Computed values

Compound, Space group, System, Functional, Remark, Result, measured
B2 YZn, Pm-3m, -, r²SCAN, -, volume 22.6 Å³/atom, volume = 22.56 Å³/atom (diffraction)
Mn2B, I4/mcm, -1% biaxial strain in the (100) plane, HSE, -, electronic DOS in a window of about ±0.2 eV centered on the Fermi energy 0.435 states/eV per atom; strain energy E_s 3.314 meV/atom; direction-averaged in-plane stress σ_ip (positive for tension) -6.549 GPa, -
triclinic Ga2Al2PAs2Sb, P1, -, GGA-PBEsol, -, E_form -0.31 eV/atom, -
trigonal ZrSn2S4Se2, P3m1, -, rVV10, -, elastic tensor component C13 15.16 GPa; elastic tensor component C33 36.19 GPa; elastic tensor component C44 9.76 GPa; Poisson's ratio (Voigt–Reuss–Hill average) 0.260, -
trigonal Cd2MgS2Te, P3m1, at a pressure of 3 GPa, HSE, -, volume 26.2 Å³/atom, -
trigonal AlGa2BSb4, P3m1, under biaxial strain of +1% in the (0001) plane, MACE-MPA-0 (machine-learned potential), without LO-TO splitting, highest Γ-point phonon frequency 446 cm⁻¹, -
tetragonal AlNaTe2, I-42d, cell parameters taken from AgAlTe2, PET-MAD-S 1.6 (machine-learned potential), without LO-TO splitting, highest Γ-point phonon frequency 348 cm⁻¹, -
hexagonal CuAg, P63/mmc, -, GGA-PBEsol, without LO-TO splitting, highest Γ-point phonon frequency 282 cm⁻¹, -